First-principles data

| Formula | Space group | Case | Method | Remark | Result | experimental value |
|---|---|---|---|---|---|---|
| hexagonal ordered Si0.5Ge0.5 | P63/mmc, hexagonal | - | DFT-PBEsol | doubtful | density of states within about 0.2 eV of the Fermi energy 0.350 states/eV per atom | - |
| CdZn3S4 | P3m1 | -0.75% biaxial strain in the (10-10) plane | PET-MAD-S 1.6+D3(BJ) (machine-learned potential) | - | mean atomic volume 20.5 Å^3/atom | - |
| rhombohedral Zr3Si3N8 | R3, rhombohedral | -0.8% strain applied along the [0001] axis | HSE06@PBE | - | theoretical energy band gap 3.79 eV | - |
| orthorhombic Ru7Ni3 | Amm2, orthorhombic | biaxially strained by -1.6% in the (100) plane | PET-OMat-S (machine-learned potential) | - | mean atomic volume 12.7 Å^3/atom | - |
| trigonal Ga2AlSbAs2 | P3m1, trigonal | - | DFT-PBE | - | K0 54 GPa | - |
| Ga5As4Sb | Imm2 | +1.5% biaxial strain in the (010) plane | CHGNet 0.3.0 (machine-learned potential) | - | mean atomic volume 25.2 Å^3/atom | - |
| SnSi2Ge3 | Cc | +0.75% biaxial strain in the (001) plane | DFT-r2SCAN | - | a-axis lattice constant 7.059 Å; unit cell dimension b 12.25 Å; unit-cell parameter c 6.985 Å; ρ 4.579 g/cm^3; mean NN distance 2.442 Å; shortest Sn–X distance (X in the first shell) 2.604 Å | - |
| TaWSe4 | - | two-dimensional (2D) nanosheet, +2% in-plane uniaxial strain perpendicular to the shortest lattice vector | DFT-PBEsol | - | work function Φ 5.39 eV | - |
| CoBr2 | - | two-dimensional (2D) nanosheet | LAK | - | electron affinity (EA) 5.09 eV | - |
| cubic CO2 | Fd-3m, cubic | - | HSE06@PBE | - | theoretical energy band gap 5.88 eV | - |
| cubic ordered Zn0.25Cd0.75Te | P-43m, cubic | -3.6% strain along the [110] axis, no transverse cell relaxation | DFT (LDA) | without LO-TO splitting | maximum zone-center phonon frequency (no LO-TO splitting) 187 cm-1 | - |
| Be4SeTe3 | P-4m2 | - | rSCAN | - | reciprocal of the direction-averaged inverse hole effective mass 0.308 mₑ | - |
| pyrochlore Cd2Ta2O7 | - | - | MACE-MPA-0 (machine-learned potential) | - | mean atomic volume 13.3 Å^3/atom | volume 12.71 Å³/atom (diffraction) |
| monoclinic Sn7Se6Te | C2/m, monoclinic | - | DFT (LDA) | - | modulus of rigidity (Hill average) 32.68 GPa; Young's modulus (Voigt–Reuss–Hill average) 82.36 GPa; ν (Hill average) 0.260; speed of sound (longitudinal, polycrystalline) 3.953 km s⁻¹; shear sound speed (polycrystalline) 2.250 km s⁻¹; Debye temperature from elastic wave velocities 250.3 K | - |
| Ca2FeMoO6 double perovskite | - | biaxially strained by +3% in the (010) plane | PET-MAD-S 1.6 (machine-learned potential) | - | E_strained − E_unstrained 17.65 meV/atom; mean biaxial stress (tension positive) 8.314 GPa | - |
| trigonal Ga2AlP3 | P-3m1, trigonal | fixed In2AlP3 cell | DFT-r2SCAN | - | density of states within about 0.2 eV of the Fermi energy 0.555 states/eV per atom | - |
| monoclinic ZrTi2SnTe8 | C2/m, monoclinic | - | PBE+D3(BJ) | - | ΔHf -0.54 eV/atom | - |
| orthorhombic WVO4 | Cmmm, orthorhombic | +1.2% strain applied along the [100] axis | DFT-PBE | - | net magnetic moment μ 0.35 μB/atom | - |
| CaSe2 | I4/mmm | +3% uniaxial strain along [001], other dimensions held | r2SCAN+rVV10 | - | lowest zone-center optical phonon frequency (negative if imaginary) 40.84 cm-1 | - |
| tetragonal LiInO2 | P4/nmm, tetragonal | biaxially strained by +0.75% in the (001) plane | DFT-PBE | - | theoretical Eg^dir 1.288 eV | - |
| K2SeBr6 | Fm-3m | - | DFT (LDA) | doubtful: it includes the strain energy of another functional's geometry | ΔHf -1.21 eV/atom | - |
| rhombohedral B2NSb | R3m, rhombohedral | - | DFT-r2SCAN | - | ΔHf 0.76 eV/atom | - |
| alpha-Ga | - | -2.4% strain along the [010] axis, no transverse cell relaxation | DFT-PBEsol | - | density of states within about 0.2 eV of the Fermi energy 0.221 states/eV per atom; uniaxial stress σ (positive in tension) -3.123 GPa | - |
| monoclinic La2V2O9 | C2/m, monoclinic | fixed La2Ta2O9 cell | DFT-PBE | - | density of states within about 0.4 eV of the Fermi energy 0.164 states/eV per atom | - |